Simulation summary

We ran DFT-HSE06 on Ga2Al3As3Sb2 (Imm2) (+3% biaxial strain in the (001) plane) and found that its volume is 26.1 A^3/atom.
We ran DFT-HSE06 on Ga2ZnMgSr (I-4m2) (under 1 GPa pressure) and found that its DOS within ~0.2 eV of E_F is 0.380 states/eV per atom.
We ran DFT-PBEsol on cubic ZrBaO3 (+1.5% shear deformation between [110] and [001]) and found that its E(ε) − E(0) is 0.876 meV per atom and its shear stress is 1.281 GPa.
When Ag3SbSe3 (R3c) is calculated with DFT-PBEsol (remark: without LO-TO splitting), the maximum zone-center phonon frequency (no LO-TO splitting) is 219 cm⁻¹.
When Al4YSr (I-4m2) is calculated with DFT (LDA), the volume is 23.4 A^3/atom.
We ran r2SCAN+SOC on Pt3NbS8 (P-3m1) (remark: doubtful: it includes the strain energy of another functional's geometry) and found that its ΔE_f is -0.55 eV per atom.
When CuAu-type RhMn is calculated with r2SCAN+rVV10, the total magnetic moment per atom is 2.08 μB per atom.
When AlIn4As4Sb (R3m) is calculated with DFT-PBEsol, the isotropic shear modulus μ (Hill approximation) is 26.70 GPa, the VRH-averaged elastic modulus E is 68.95 GPa, the stiffness matrix element C11 is 96.27 GPa, the stiffness matrix element C12 is 37.67 GPa, the stiffness matrix element C13 is 31.35 GPa and the stiffness matrix element C33 is 102.4 GPa.
We ran HISS on MoRuNiAl (F-43m) and found that its DOS within ~0.2 eV of E_F is 0.293 states/eV per atom, its spin polarization ratio near the Fermi energy is 99.93 % and its maximum site-projected spin moment is 1.449 μ_B.
We ran DFT-HSE06 on chalcopyrite ZnSnAs2 (I-42d) (-0.5% biaxial strain in the (001) plane) and found that its strain along the (001) plane normal is 0.493 %.
We ran DFT-r2SCAN on Al4Ir6FeMn (C2/m) and found that its ρ is 14.01 g/cm3, its avg. NN distance r_NN is 2.585 angstrom, its unit-cell edge length a is 12.76 angstrom, its cell length b is 4.244 angstrom, its unit-cell parameter c is 7.351 angstrom and its conventional unit cell angle β is 125.2 °.
We ran PBEsol+DMFT on gamma-CuTi-type AgTi and found that its largest paramagnetic-state d-shell local moment at long times is 0.065 μ_B, its maximum instantaneous local moment of a d shell is 1.672 μ_B and its effective mass enhancement is 1.129.
When GaAlLi2S3Se (P1) is calculated with DFT-PBEsol, the ΔE_f is -1.12 eV per atom.
When NiSi (Pnma) is measured, the highest zone-centre phonon is 398 cm⁻¹ (film, Raman scattering at room temperature). When MnP-type NiSi (Pnma) (under uniaxial strain of +1% in the [100] direction) is calculated with SevenNet-l3i5 (machine-learned potential) (remark: without LO-TO splitting), the maximum zone-center phonon frequency (no LO-TO splitting) is 357 cm⁻¹.
When Ag3SbO4 (P-43n) is calculated with HISS, the isotropic shear modulus μ (Hill approximation) is 13.30 GPa, the VRH-averaged elastic modulus E is 37.67 GPa, the stiffness matrix element C11 is 102.3 GPa, the stiffness matrix element C12 is 60.33 GPa, the stiffness matrix element C44 is 9.72 GPa and the highest Gamma-point phonon wavenumber of the calculated cell is 757.2 cm⁻¹.
When Cs3Rb3Au2Br4 (C2/m) is calculated with DFT-PBEsol, the average ε_∞ is 3.014 and the n_∞ (orientational average) is 1.736.
When AlSc2Bi2N5 (R3m) is calculated with optB86b-vdW, the DOS within ~0.2 eV of E_F is 0.152 states/eV per atom.
We ran DFT-HSE06 on TiSn (P63/mmc) (on the lattice of TiGe) and found that its theoretical E_gap is 0.00 eV.
When MgSr3O (Pm-3m) is calculated with HISS, the theoretical E_gap is 0.00 eV.
When MoVC2 (R3m) is calculated with DFT-HSE06, the volume is 9.5 A^3/atom.
Experimentally, CuSeO3 (orthorhombic, Pbca) has a formation enthalpy of -431.5 kJ/mol, or -0.8944 eV/atom (298 K). We ran DFT-PBEsol on CuSeO3 (P21/m) and found that its ΔE_f is -0.51 eV per atom.
When B3N2As (I-4m2) (-1.2% uniaxial strain along [001]) is calculated with DFT-r2SCAN, the unit-cell edge length a is 2.853 angstrom, the unit-cell parameter c is 12.00 angstrom, the ρ is 4.602 g/cm3, the avg. NN distance r_NN is 1.703 angstrom, the minimum first-shell coordination distance d_min of N is 1.654 angstrom and the longest N–neighbour distance in the first coordination sphere is 1.657 angstrom.
We ran PET-MAD-S 1.6 (machine-learned potential) on ZnSn2CdTe4 (C2/m) (remark: without LO-TO splitting) and found that its maximum zone-center phonon frequency (no LO-TO splitting) is 134 cm⁻¹.
We ran RPA@r2SCAN on ScNbV4 (F-43m) and found that its ΔE_f is 0.11 eV per atom.